ScHg4H3 (P3m1) by r2SCAN+rVV10 -> ρ 10.19 g/cm³, energy above the convex hull of competing phases 103 meV/atom, crystal binding energy relative to isolated atoms 1.99 eV atom⁻¹, DOS(EF) 0.05 per eV per atom
KTaO2 (P-6m2) by r2SCAN+rVV10 -> ρ 8.45 g/cm³, energy above the convex hull of competing phases 124 meV/atom, crystal binding energy relative to isolated atoms 6.11 eV atom⁻¹
Fe₃Si (Pm3̄m), transition: Curie by PBE linear response -> Curie-Weiss temperature from linear response 1308 K, energy width of the spin-wave dispersion from a linear-response (LR) calculation 572 meV
AuBiLi₂ (F4̄3m) by r2SCAN+rVV10 -> V/N 18.9 Å3/atom; vs expt.: volume 18.38 Å³/atom (diffraction)
Ca3Bi2Si3O12 (Ia-3d) by DFT-r2SCAN -> ΔEf -2.71 eV atom⁻¹
PbTaSe2 (P-6m2) by DFT-r2SCAN -> flat-surface absorptance averaged over the solar spectrum 53 %, plasmonic figure of merit −ε′/ε″ at 633 nm 0.00, reflectance R at λ = 633 nm 37 %
LaO₆TaTh (P321) by DFT-r2SCAN -> high-frequency dielectric constant ε∞ (r2SCAN) 4.30
CrP₃ (Pnma), no spin by DFT-r2SCAN -> theoretical E_gap 0.00 eV
GeSi₂Y₅ (Cmcm) by r2SCAN+rVV10 -> signed spin polarisation of the current (majority +, minority −) 0.0 %, √⟨v_F²⟩ 2.29 10⁵ m/s, minimum plasma frequency over all directions 1.65 eV, resistivity–mean free path product 42.7 10⁻¹⁶ Ω m², ρ × λ (best axis) 34.8 10⁻¹⁶ Ω m², resistivity scaling figure of merit ρ0 × λ (worst axis) 48.7 10⁻¹⁶ Ω m²
BrCLa₂N₃ (Cmmm) by DFT-r2SCAN -> ρ 5.19 g/cm³, energy above the convex hull of competing phases -86 meV/atom, crystal binding energy relative to isolated atoms 5.97 eV atom⁻¹
KCuThSe3 (Cmcm), gap: HSE06, wavelength: 589, thickness: 500 by r2SCAN with independent particles and HSE06's gap, at long wavelengths -> static refractive index in the independent-particle approximation 2.41, static birefringence Δn (IPA) 0.227
KBaCu2Sb2 (P-3m1) by DFT-r2SCAN -> theoretical E_gap 0.00 eV
Br₃LuSe₂W (P3) by DFT-HSE06 -> theoretical Eg (direct) 1.87 eV
Ag₅Au₃S₄ (R3̄m) by DFT-HSE06 -> theoretical Eg (direct) 1.96 eV, theoretical energy gap including spin-orbit interaction 1.87 eV
LiCa3NbN4 (C2/c) by DFT-HSE06 -> theoretical E_gap 1.99 eV
Ge₂MgPr₂ (P4/mbm) by PBEsol, quasi-harmonic to first order -> linear thermal expansivity α averaged from 300 K to 1000 K using the PBEsol functional 12.2 ppm/K, direction-averaged linear CTE at room temperature from PBEsol 11.9 ppm/K, PBEsol Grüneisen parameter γ at room temperature 1.49, thermal pressure coefficient αK_T at room temperature (PBEsol) 2.46 MPa/K
GeHSc (Cmcm) by r2SCAN with the coupling to phonons -> r2SCAN Sommerfeld coefficient 2.39 mJ/(mol K²)
LiPd4InGe (P4/mmm), element: Li by a learned potential, harmonic, on a structure that the potential relaxed and DFT didn't -> lowest Γ-point optical phonon frequency from a machine-learned potential (negative if imaginary) 93 cm-1, highest Γ-point phonon frequency without LO-TO splitting (machine-learning potential) 387 cm-1, lowest phonon frequency at cell-doubling wavevectors from a machine-learning potential (negative if imaginary) 51 cm-1, wavenumber of the largest imaginary mode from a machine-learned force field (written as negative, 0 if absent) 0 cm-1, highest phonon wavenumber calculated with a machine-learning force field 389 cm-1, average vibrational frequency calculated with a machine-learned force field 175 cm-1
RbIO4 (I41/a) by the Bethe-Salpeter equation for an X-ray absorption spectrum (on r2SCAN's bands) -> BSE-calculated cross-section σ at the first peak of the oxygen K-edge NEXAFS spectrum 3.182 Mb
Ga₂LaPd₂ (P4/nmm) by DFT-r2SCAN -> V/N 19.6 Å3/atom
P₂Si (P3̄m1) by DFT-r2SCAN -> V/N 15.1 Å3/atom; vs expt.: P2Si (Pa-3): volume 15.36 Å³/atom (diffraction)
BrCl₅Cs₂ (P2/m) by DD-r2SCANH with spin-orbit coupling -> theoretical E_gap 4.83 eV
ScNb3O6 (P6322) by DFT-r2SCAN -> V/N 11.9 Å3/atom
Ge2AsP3 (Pnma), temperature: 300, bands: hse06, carriers: holes, doping: 19 by perturbation theory (r2SCAN) -> ε_inf specified in the AMSET settings 8.9